Computed values

| crystal | space group | case | method | result | experiment |
|---|---|---|---|---|---|
| Be2Si2AsP3 | C2 | interstitial H | the study of a defect (r2SCAN, against HSE06's band edges) | defect formation energy E_f (EF at midgap, most favorable chemical potentials) 1.81 eV | - |
| Ho5Si3C | P63/mcm | - | r2SCAN | formation energy -0.7 eV atom⁻¹ | - |
| orthorhombic CaNbO3(100) slab | - | - | r2SCAN+rVV10 | WF 3.0 eV | - |
| Ni7B3 | P63mc, no. 186 | interstitial O (O_i) | r2SCAN | binding energy Eb of one inserted O atom -0.54 eV; partial atomic volume of a single added O atom 12.8 Å³; change in total magnetization of the cell upon insertion of one O atom 0.00 μ_B | - |
| Ca6RuO8(111) slab | Fm-3m, no. 225 | - | r2SCAN | adsorption energy of atomic hydrogen on a surface anion -0.76 eV | - |
| Mg2ZnTe3 | Cc, no. 9 | - | optB86b-vdW | magnetization M 0.0 μB/atom | - |
| MnVO4 | Imma, no. 74 | - | r2SCAN+U | compression modulus 129 GPa | - |
| rock-salt LaP | Fm-3m | (100) surface | RPBE | hydrogen adsorption energy calculated with the RPBE functional 0.469 eV; RPBE-calculated adsorption energy E_ads for CO -0.23 eV; difference in adsorption energy (H minus CO) calculated with the RPBE functional 0.70 eV | - |
| CsAs3O8 | C2/c, no. 15 | - | r2SCAN+rVV10 | formation energy -1.5 eV atom⁻¹ | - |
| V2C(0001) slab | P-3m1, no. 164 | - | r2SCAN+rVV10 | WF 4.9 eV | - |
| Li7O2BrCl2 | I4/mmm | neutral Li vacancy | r2SCAN | change in total supercell magnetisation on introducing a vacancy 1 μ_B | - |
| LiBi3Si2O9(010) slab | P21/c, no. 14 | - | r2SCAN | surface energy γ 0.5 J m⁻² | - |
| spinel Ni2GeO4 | - | - | r2SCANh | calculated Eg^dir 3.60 eV; calculated band gap in the presence of spin-orbit coupling 3.59 eV; ρ 6.11 g/cc; energy relative to competing phases -53 meV per atom | - |
| RbCN3H4 | Pnma, no. 62 | - | r2SCAN+rVV10 | atomic volume 10 Å^3/atom | volume 10.13 Å³/atom (10 K, diffraction) |
| Ba3La8PdF32 | P1, no. 1 | - | PBE0 | magnetization M 0.0 μB/atom | - |
| Nd5GaBi3 | P63/mcm, no. 193 | - | r2SCAN+rVV10 | formation energy -1.0 eV atom⁻¹ | - |